Crystal & Space group & Case & Functional & Incompressibility [GPa] & lab value \\
\hline
As$_4$Ta$_5$ & I4/m, No. 87 & - & GGA-PBE & 127 & - \\
CoSnZr & P$\bar{6}$2m, No. 189 & non-spin-polarized & r²SCAN & 150 & - \\
BNdNi$_4$ & P6/mmm, No. 191 & - & GGA-PBE & 150 & - \\
Mn$_3$O$_6$Tl & Cm, No. 8 & - & r2SCAN+rVV10 & 70 & - \\
GaSiY & I$\bar{4}$m2, No. 119 & - & r²SCAN & 94 & - \\
RuIrZn2 & P4/mmm & - & r²SCAN & 193 & - \\
LiP$_2$Pt$_2$Y & P$\bar{3}$m1, No. 164 & - & r²SCAN & 133 & - \\
B$_4$Cr$_2$MnW & Imm2, No. 44 & - & GGA-PBE & 297 & - \\
AgKO$_2$ & C2/m, No. 12 & - & r2SCAN+rVV10 & 53 & - \\
NaTaO2 & P63/mmc & - & r²SCAN & 172 & - \\
ilmenite-type GeMgO$_3$ & R$\bar{3}$, No. 148 & - & r²SCAN & 188 & bulk modulus 187 GPa (ilmenite, powder, isothermal, K' assumed 4, cubic anvil press XRD) \\
AgI$_3$Pb & P$\bar{3}$1m, No. 162 & - & r2SCAN+rVV10 & 18 & - \\
ScNiSn & P63mc & - & r²SCAN & 100 & - \\
Hg$_4$NiRh & P4/mmm, No. 123 & - & r²SCAN & 96 & - \\
AlBeNO & P$\bar{3}$m1, No. 164 & - & r²SCAN & 243 & - \\
Be$_2$Si$_2$Zr & P4/mmm, No. 123 & non-spin-polarized & r²SCAN & 128 & - \\
alpha-CdO$_4$S & - & - & r²SCAN & 69 & - \\
Rh$_2$SnZr$_2$ & P4/mbm, No. 127 & - & r²SCAN & 158 & - \\
Al$_2$CLa$_6$N & Fm$\bar{3}$m, No. 225 & - & r²SCAN & 64 & - \\
GdIrSn & P-62m & - & GGA-PBE & 115 & - \\
BrI$_2$Rb & P2$_1$3, No. 198 & - & r2SCAN+rVV10 & 11 & - \\
alpha-Al$_2$O$_3$ & - & - & r²SCAN & 256 & bulk modulus 239 GPa (powder, X-ray diffraction under hydrostatic compression) \\
L10 MnPt & - & - & r²SCAN & 182 & - \\
EuHO$_2$V & P4/mmm, No. 123 & - & r²SCAN & 146 & - \\
NaRbSe$_3$ & Cmc2$_1$, No. 36 & non-spin-polarized & r2SCAN+rVV10 & 21 & - \\
Na2SO4 & I-4 & - & GGA-PBE & 26 & Na2SO4 (thenardite, Fddd): bulk modulus 43.4 GPa (single crystal, 298 K, adiabatic) \\
MgZn2-type Ni$_2$U & - & - & r²SCAN & 153 & - \\
B$_4$CoFe$_3$La & Pc, No. 7 & non-spin-polarized & r²SCAN & 224 & - \\
AlCsGeSi$_4$ & Ama2, No. 40 & - & r²SCAN & 62 & - \\
Ga$_2$Hf$_3$ & P4/mbm, No. 127 & - & GGA-PBE & 121 & - \\
AuH$_2$Nb$_3$ & Ama2, No. 40 & - & r²SCAN & 186 & - \\
FeGa$_2$Se$_4$ & P$\bar{4}$2c, No. 112 & - & r2SCAN+rVV10 & 44 & - \\